| formula | symmetry | observed | method | remark | result |
|---|---|---|---|---|---|
| GdVO4 | I41/amd | - | rev-vdW-DF2 | - | C33 293 GPa; C44 42.8 GPa; C66 13.7 GPa |
| cooperite (PtS) | - | formation enthalpy -81.6 kJ/mol (cooperite) | optB88-vdW | - | ΔEf -0.45 eV/atom |
| rock-salt KH | - | formation enthalpy -57.72 kJ/mol (298 K) | PBE+D3 | - | ΔEf -0.27 eV/atom |
| chalcopyrite CdSiAs2 | - | - | HSE06+D3 | of the electrons alone, at long wavelengths | RI 3.22; optical birefringence 0.0298 |
| Li2Pt3B | P4_332, #212 | a = 6.755 Å | rVV10 | - | cell parameter a 6.893 Å |
| ZnCr2Se4 | Fd-3m, #227 | optical gap 1.28 eV (at room temperature, by optical measurement, on a single crystal) | SCAN | - | computed smallest direct band-gap energy Eg,dir 0.68 eV |
| 1T-TiSe2 | P-3m1, #164 | - | vdW-DF2 | - | bulk modulus B 29 GPa |
| KV4O10 | Cmcm | - | revTPSS | - | ΔEf -2.31 eV/atom |
| L12 PdAu3 | Pm-3m, #221 | - | r2SCAN+D3 | - | mean atomic volume 16.5 Å³ per atom |
| blue gold (AuIn2) | - | Debye temperature 187 K (CaF2 type, calorimetric, extrapolated to 0 K) | rev-vdW-DF2 | - | longitudinal acoustic velocity (vL) 2.91 km/s; transverse elastic wave velocity 1.36 km/s; Debye temperature 157 K |
| chalcopyrite CuGaS2 | - | volume 18.75 Å³/atom (diffraction) | RPBE | - | mean atomic volume 19.9 Å³ per atom |
| Fe3P | I-4, #82 | - | OFR2 | - | mean atomic volume 10.9 Å³ per atom |